crystal; symmetry; case; method; result; experiment
Nb2AlC MAX phase; P63/mmc; +2.4% uniaxial strain along [0001]; GGA-PBEsol; "length of lattice vector a 3.071 Å; c-axis lattice parameter 14.18 Å; mass density 6.446 g/cc; average nearest-neighbor distance 2.353 Å; shortest C–neighbor distance in the first coordination shell 2.171 Å; longest C–neighbour distance in the first coordination sphere 2.171 Å"; unstrained Nb2AlC (P63/mmc): a = 3.107, c = 13.888 Å (X-ray diffraction), density 6.44 g/cm³ (ceramic)
CrB-type LaGa; Cmcm; -; GGA-PBEsol; "length of lattice vector a 4.462 Å; b 11.39 Å; c-axis lattice parameter 4.170 Å; mass density 6.537 g/cc; average nearest-neighbor distance 2.878 Å"; a = 4.493 Å (on the paper's own axes)
ZrP; Fm-3m; -; GGA-PBEsol; "length of lattice vector a 5.236 Å; mass density 5.655 g/cc; average nearest-neighbor distance 2.618 Å"; a = 5.27 Å (NaCl type), density 5.43 g/cm³ (α, X-ray)
Al3BN2P2; P-4m2; uniaxial strain ε = +1.6% along [001]; r²SCAN; "length of lattice vector a 3.303 Å; c-axis lattice parameter 9.474 Å; mass density 2.919 g/cc; average nearest-neighbor distance 1.959 Å; shortest N–neighbor distance in the first coordination shell 1.934 Å; longest N–neighbour distance in the first coordination sphere 1.950 Å"; -
rock-salt CsH; Fm-3m; -; GGA-PBEsol; "length of lattice vector a 6.260 Å; mass density 3.626 g/cc; average nearest-neighbor distance 3.130 Å; average distance d_avg from Cs to the 6 nearest atoms 3.130 Å"; a = 6.38 Å (NaCl type (B1)), density 3.42 g/cm³ (rock salt, direct determination)
wurtzite cadmium sulphide; -; at p = 6 GPa; GGA-PBEsol; "length of lattice vector a 4.017 Å; c-axis lattice parameter 6.551 Å; mass density 5.241 g/cc; average nearest-neighbor distance 2.458 Å; shortest S–neighbor distance in the first coordination shell 2.458 Å; longest S–neighbour distance in the first coordination sphere 2.461 Å"; CdS (wurtzite, P63mc) at ambient pressure: a = 4.137, c = 6.717 Å, density 4.8261 g/cm³ (298 K, X-ray density)
2H-aluminum nitride; -; (0001) in-plane biaxial strain of +2.4%; GGA-PBEsol; "length of lattice vector a 3.196 Å; c-axis lattice parameter 4.916 Å; mass density 3.131 g/cc; average nearest-neighbor distance 1.915 Å; shortest Al–neighbor distance in the first coordination shell 1.915 Å; longest Al–neighbour distance in the first coordination sphere 1.923 Å"; "unstrained AlN (point group 6mm, P63mc): density 3.26 g/cm³; unstrained AlN (wurtzite, P63mc): a = 3.111, c = 4.979 Å"
rock-salt calcium telluride; -; at p = 0.5 GPa; GGA-PBEsol; "length of lattice vector a 6.266 Å; mass density 4.526 g/cc; average nearest-neighbor distance 3.133 Å; shortest Ca–neighbor distance in the first coordination shell 3.133 Å; longest Ca–neighbour distance in the first coordination sphere 3.133 Å; relative volume change -1.204 %"; "CaTe (B1, Fm-3m) at ambient pressure: density 4.33 g/cm³; CaTe (rocksalt, Fm-3m) at ambient pressure: a = 6.345 Å"
ScGaN2; R-3m; at 4 GPa; GGA-PBEsol; "length of lattice vector a 3.091 Å; c-axis lattice parameter 14.68 Å; mass density 5.851 g/cc; average nearest-neighbor distance 2.151 Å; shortest Sc–neighbor distance in the first coordination shell 2.191 Å; longest Sc–neighbour distance in the first coordination sphere 2.191 Å"; -
rock-salt lanthanum monoselenide; Fm-3m; -; GGA-PBEsol; "length of lattice vector a 6.019 Å; mass density 6.637 g/cc; average nearest-neighbor distance 3.009 Å"; a = 6.044 Å (diffraction)
orthorhombic iron(II) disulfide; -; at p = 5 GPa; GGA-PBEsol; "length of lattice vector a 4.327 Å; b 5.294 Å; c-axis lattice parameter 3.317 Å; mass density 5.243 g/cc; average nearest-neighbor distance 2.175 Å; shortest Fe–neighbor distance in the first coordination shell 2.175 Å"; "FeS2 (marcasite, Pnnm): a = 4.447, b = 5.429, c = 3.385 Å (single crystal, 160 K, Pnnm setting, single-crystal X-ray diffraction, on the paper's own axes); FeS2 (marcasite, Pnnm) at ambient pressure: density 4.9 g/cm³ (mineral specific gravity)"
MgCdTe2; P3m1; -; GGA-PBEsol; "length of lattice vector a 4.575 Å; c-axis lattice parameter 7.463 Å; mass density 4.810 g/cc; average nearest-neighbor distance 2.796 Å"; -
orthorhombic silicon disulfide; -; uniaxial strain ε = +1.2% along [100]; PBE+D3(BJ); "length of lattice vector a 5.449 Å; b 9.428 Å; c-axis lattice parameter 5.525 Å; mass density 2.158 g/cc; average nearest-neighbor distance 2.142 Å; shortest S–neighbor distance in the first coordination shell 2.142 Å"; "SiS2 (Ibam): a = 5.564 Å (structure determination, on the paper's own axes); unstrained SiS2 (orthorhombic, Ibam): density 2.04 g/cm³"
LaPb3; Pm-3m; -; GGA-PBEsol; "length of lattice vector a 4.879 Å; mass density 10.87 g/cc; average nearest-neighbor distance 3.450 Å; average distance d_avg from Pb to the 12 nearest atoms 3.450 Å"; a = 4.941 Å (diffraction)
rutile GeO2; P42/mnm; at 6 GPa; GGA-PBEsol; "length of lattice vector a 4.384 Å; c-axis lattice parameter 2.874 Å; mass density 6.291 g/cc; average nearest-neighbor distance 1.876 Å; shortest Ge–neighbor distance in the first coordination shell 1.876 Å; longest Ge–neighbour distance in the first coordination sphere 1.894 Å"; "GeO2 (rutile, P42/mnm) at ambient pressure: density 6.286 g/cm³ (293 K, X-ray); GeO2 (tetragonal, P42/mnm) at ambient pressure: a = 4.4, c = 2.9 Å"
GaAl2P2Sb; P3m1; -; GGA-PBEsol; "length of lattice vector a 4.016 Å; c-axis lattice parameter 9.866 Å; mass density 3.705 g/cc; average nearest-neighbor distance 2.406 Å; shortest P–neighbor distance in the first coordination shell 2.352 Å; longest P–neighbour distance in the first coordination sphere 2.426 Å"; -